Simulation summary

According to r²SCAN, Ti5V [Amm2] has a volume of 17.0 Å³ per atom.
At the r²SCAN level, TlNi2Se2 [I4/mmm] shows a volume of 20.2 Å³ per atom. Experiment gives it a volume of 20.28 Å³/atom (diffraction).
According to r²SCAN, O9Sc2Sn3 [P63/mcm, No. 193] has a volume of 14.1 Å³ per atom.
According to r²SCAN, Ba2In2O5 [Ima2, No. 46] has a volume of 17.0 Å³ per atom. In the lab, it shows a volume of 16.97 Å³/atom (diffraction).
According to r²SCAN, Si2TaY [R-3m, No. 166] has a volume of 20.1 Å³ per atom.
According to r²SCAN, InNi2Zr2 [P4/mbm, No. 127] has a volume of 17.1 Å³ per atom.
At the r²SCAN level, BiNaSe2 [R-3m, No. 166] shows a volume of 26.9 Å³ per atom.
At the GGA-PBEsol level, GeHo3Si4 [P-62c, No. 190] shows a volume of 19.1 Å³ per atom.
At the r2SCANh level, Cu24P7S16Se16Ta [Cm, No. 8] shows a volume of 18.9 Å³ per atom.
At the r²SCAN level, InNa6O36Ru5Sr18 [P-3, No. 147] shows a volume of 14.2 Å³ per atom.
According to r²SCAN, BiPd2Sr2 [Immm, No. 71] has a volume of 26.2 Å³ per atom.
At the r²SCAN level, Ir3Ni3Ti2 [Pmmm, No. 47] shows a volume of 12.9 Å³ per atom.
According to r²SCAN, AsPSiZn [I212121, No. 24] has a volume of 20.1 Å³ per atom.
According to r²SCAN, BLa4O10Sc4 [C2/m, No. 12] has a volume of 14.3 Å³ per atom.
According to r²SCAN, Co8Fe3Ga4Hf [R-3m, No. 166] has a volume of 11.9 Å³ per atom.
According to r2SCAN+rVV10, Bi24PtSb7Se48 [Cm] has a volume of 29.1 Å³ per atom.